Compound & Space group & Case & lab value & Method & Remark & Result \\
\hline
LaSc2Al3N6 & P3m1 & - & - & AM05 & - & DOS within ~0.4 eV of E$_F$ 0.207 states/eV per atom \\
orthorhombic TaPd$_2$ intermetallic & #71 & biaxial ε$_∥$ = +3.6%, (001) plane & - & PET-OMat-S (machine-learned potential) & - & strain energy 39.47 meV per atom; mean in-plane normal stress in the tension-positive convention 10.52 GPa \\
trigonal potassium lutetium selenide KLuSe$_2$ & #164 & - & - & GGA-PBEsol & without LO-TO splitting & top zone-centre optical mode 182 1/cm \\
B1 AlN & - & under uniaxial strain of +1.6% in the [111] direction, other dimensions fixed & AlN (F-43m): smallest direct gap 5.93 eV (film, spectroscopic ellipsometry) & PBE0 & - & theoretical minimum direct band gap 7.685 eV \\
NbTaC2 & R-3m & - & - & r2SCAN+SOC & - & theoretical band gap E$_g$ 0.0 eV \\
tetragonal gallium telluride Ga$_2$Te$_3$ & #109 & biaxial ε$_∥$ = -1.5%, (001) plane & - & GGA-PBEsol & doubtful & low-frequency dielectric constant 11 \\
orthorhombic CaLaPdZn$_2$ intermetallic & #44 & biaxial ε$_∥$ = +1.2%, (100) plane & - & HSE & - & atomic volume 23 A^3/atom \\
rhombohedral NiCoGe$_2$Si$_2$ & #166 & - & - & rev-vdW-DF2 & - & atomic volume 14 A^3/atom \\
orthorhombic magnesium beryllium carbide Mg$_3$BeC$_8$ & #71 & - & - & HSE & - & theoretical band gap E$_g$ 3.5 eV \\
tetragonal tantalum telluride Ta$_2$Te & #129 & - & - & r2SCAN+D3(BJ) & - & theoretical band gap E$_g$ 0.0 eV \\
tetragonal Ba$_2$NaSbO & #123 & - & - & HSE & - & ΔH$_f$ -1.6 eV per atom \\
monoclinic Au$_2$AgAl intermetallic & #12 & same cell size and shape as Au$_2$AgZn & - & HSE & without LO-TO splitting & top zone-centre optical mode 240 1/cm \\
rhombohedral cesium lanthanum sulfide CsLaS$_2$ & #166 & - & - & SevenNet-0+D3(BJ) (machine-learned potential) & - & atomic volume 32 A^3/atom \\
GaAlSb2 & C2/m & - & - & HISS & - & theoretical minimum direct band gap 1.224 eV \\
hexagonal rhodium antimonide Rh$_2$Sb & #194 & - & - & HSE & doubtful: it includes the strain energy of another functional's geometry & ΔH$_f$ -0.2 eV per atom \\
rhombohedral cadmium mercury zinc sulfide CdHg$_2$Zn$_2$S$_5$ & #160 & - & - & r²SCAN & - & atomic volume 23 A^3/atom \\
K2ZrCl2I4 & C2/m & - & - & r2SCAN+D3(BJ)-ATM & - & harmonic mean of the directional hole effective masses 0.971 m_0 \\
monoclinic Sr$_2$Pd$_2$Ag intermetallic & #12 & - & - & HSE & - & DOS within ~0.4 eV of E$_F$ 0.299 states/eV per atom \\
orthorhombic beryllium magnesium oxide BeMg$_2$O$_3$ & #44 & - & - & GGA-PBEsol & - & lowest optical-branch frequency at the BZ center (negative for an imaginary mode) 204.9 1/cm \\
tetragonal CoAuIn$_4$ intermetallic & #123 & - & - & PET-OMat-S (machine-learned potential) & - & ΔH$_f$ -0.1 eV per atom \\
triclinic zirconium tantalum niobium sulfide Zr$_2$TaNb$_5$S$_{12}$ & #1 & - & - & HSE & - & atomic volume 21 A^3/atom \\
Ti2Ge5C7 & R3m & - & - & r²SCAN & - & atomic volume 12 A^3/atom \\
BaZnAg3 & I4mm & - & - & r²SCAN & without LO-TO splitting & top zone-centre optical mode 155 1/cm \\
tetragonal strontium niobium tin oxide Sr$_2$NbSnO$_6$ & #87 & - & - & GGA-PBEsol & - & ΔH$_f$ -2.6 eV per atom \\